When hafnium silicate (space group P6$_3$mc) (at the lattice parameters of TiSiO$_4$) is calculated with r²SCAN (remark: without LO-TO splitting), the highest zone-center phonon frequency is 1336 cm⁻¹. Measurements on unstrained HfSiO4 (I41/amd) find a highest zone-centre phonon of 1022 cm⁻¹ (powder, Raman spectroscopy). We ran PBEsol on MnCuGa (space group P63/mmc) and found that its volume is 12.7 Å³ per atom. When Au2GaAlO4 (space group Pmma) is calculated with r2SCAN+D3(BJ)-ATM, the mean electron effective mass is 0.47 electron masses. We ran PET-OMAD-S (machine-learned potential) on ordered Ta$_{0.5}$Nb$_{0.5}$Mo$_3$ (space group Amm2) and found that its bulk modulus is 236 GPa. We ran PBEsol on AlCu$_2$Ni (space group P4/mmm) and found that its density of states within about 0.2 eV of the Fermi level is 0.466 states/eV per atom, its mean Fermi velocity is 5.541 10⁵ m/s, its shear modulus (Hill average) is 66.35 GPa, its Young's modulus (Hill average) is 176.2 GPa, its elastic constant C11 is 212.8 GPa and its elastic constant C12 is 162.3 GPa. We ran r²SCAN on Cd2HgSSe2 (space group P3m1) and found that its density is 6.109 g/cm³, its mean distance to the nearest neighbour is 2.608 Å, its lattice constant a is 4.287 Å, its lattice constant c is 10.51 Å and its mean distance from the Hg site to its 4 nearest neighbours is 2.635 Å. When wurtzite beryllium sulfide (1.5 GPa) is calculated with AM05, the volume is 14.0 Å³ per atom. When ordered In$_{0.5}$Al$_{0.5}$Sb$_{0.125}$As$_{0.875}$ (space group R3m) is calculated with r²SCAN, the volume is 26.3 Å³ per atom. When CdPb$_3$SeTe$_3$ (space group Amm2) is calculated with PBEsol, the hole mass (harmonic mean over directions) is 0.093 m_e, the shear modulus (Hill average) is 17.20 GPa, the Young's modulus (Hill average) is 43.66 GPa, the Poisson's ratio (Hill average) is 0.269 and the longitudinal speed of sound in a polycrystal is 2.629 km/s. We ran PBEsol on SrGaSn3 (space group I4mm) and found that its volume is 27.9 Å³ per atom. When La2Ag4ZnIn3 (space group Amm2) (+6.75% shear strain between [100] and [010]) is calculated with PBEsol, the lowest optical phonon at the zone centre (negative if imaginary) is 12.34 cm⁻¹. When Zr2TiCu (space group P4/mmm) (+2% biaxial strain in the (100) plane) is calculated with HSE06 (remark: without LO-TO splitting), the highest zone-center phonon frequency is 231 cm⁻¹. When PdSe2Br6 (space group P-1) (at 1 GPa) is calculated with GW (G0W0@r2SCAN), the calculated smallest direct gap is 2.294 eV. When AgNi$_5$ (space group P4/mmm) is calculated with PBEsol, the net magnetic moment is 0.49 μB per atom. We ran r²SCAN on NaK$_2$As (space group F-43m) and found that its volume is 28.5 Å³ per atom. We ran HISS on LaCu2Si (space group R-3m) (on the lattice of LaNi2Si) (remark: without LO-TO splitting) and found that its highest zone-center phonon frequency is 373 cm⁻¹.